V6O13 (C2/m), -0.5% (001) biaxial strain
functional: PBE
V/N: 11.6 Å^3/atom
measured: unstrained V6O13 (C2/m): volume 11.49 Å³/atom (diffraction)

RuNiSi4 (P4/mmm)
functional: LDA
V/N: 13.6 Å^3/atom

Ba2LiScO4 (P4/mmm), +0.5% (001) biaxial strain
functional: PBEsol
V/N: 17.0 Å^3/atom

Sn5MgO6 (P4mm)
functional: rev-vdW-DF2
V/N: 17.9 Å^3/atom

ordered SnGe0.5Si1.5N4 (Pm), +1.5% (001) biaxial strain
functional: PBEsol
V/N: 12.7 Å^3/atom

rocksalt PbSe
functional: PBEsol
V/N: 28.4 Å^3/atom
measured: volume 28.71 Å³/atom (diffraction)

ordered BiTe0.25Se0.75 (R-3m), +2% (0001) biaxial strain
functional: PET-MAD-S 1.6 (machine-learned potential)
V/N: 29.4 Å^3/atom

RuNiTi2 (P4/mmm), at 6 GPa
functional: revPBE
V/N: 13.9 Å^3/atom